{"formula": "PbSO3", "sg": "P21/m", "xc": "PBEsol", "static dielectric constant": 33.1, "expt.": "PbSO3 (phase not stated): static permittivity = 17.9"}
{"formula": "CdMgTe2", "sg": "P3m1", "xc": "PBE", "remark": "doubtful", "mean electronic relative permittivity": 6.871}
{"formula": "In2NP", "sg": "P3m1", "xc": "PBEsol", "lowest optical phonon at the zone centre (negative if imaginary) [cm⁻¹]": 57.64}
{"formula": "NbNdBa2O6", "sg": "C2/m", "xc": "PET-OMat-S (machine-learned potential)", "volume [Å³/atom]": 16.4, "expt.": "volume = 15.69 Å³/atom (diffraction)"}
{"formula": "B5P3As2", "sg": "R3m", "case": "under biaxial strain of +1% in the (0001) plane", "xc": "r2SCAN", "electron effective mass [m_e]": 0.32}
{"formula": "MoTe2", "case": "2D sheet", "xc": "PBE", "work function [eV]": 4.43}
{"formula": "InBAl2As4", "sg": "Pm", "case": "under uniaxial strain of -1.6% in the [100] direction", "xc": "SevenNet-0 (machine-learned potential)", "energy relative to the unstrained cell [meV/atom]": 1.094, "uniaxial stress, positive in tension [GPa]": -0.965}
{"formula": "Cs6PAs", "sg": "P-6m2", "xc": "PET-OMat-S (machine-learned potential)", "bulk modulus [GPa]": 9}
{"formula": "MgH2MoO5", "sg": "P-1", "xc": "PBEsol", "calculated smallest direct gap [eV]": 4.104}
{"formula": "Mo2Ba3O7", "sg": "I4/mmm", "xc": "PBE", "remark": "doubtful: it includes the strain energy of another functional's geometry", "formation energy [eV/atom]": -2.40}
{"formula": "AuNi4Co2Fe", "sg": "Pmm2", "xc": "MACE-MPA-0 (machine-learned potential)", "bulk modulus [GPa]": 188}
{"formula": "GaAlCdS4", "sg": "I-4", "case": "-3% (110) biaxial strain, out-of-plane dimension fixed", "xc": "HSEsol", "calculated smallest direct gap [eV]": 3.468}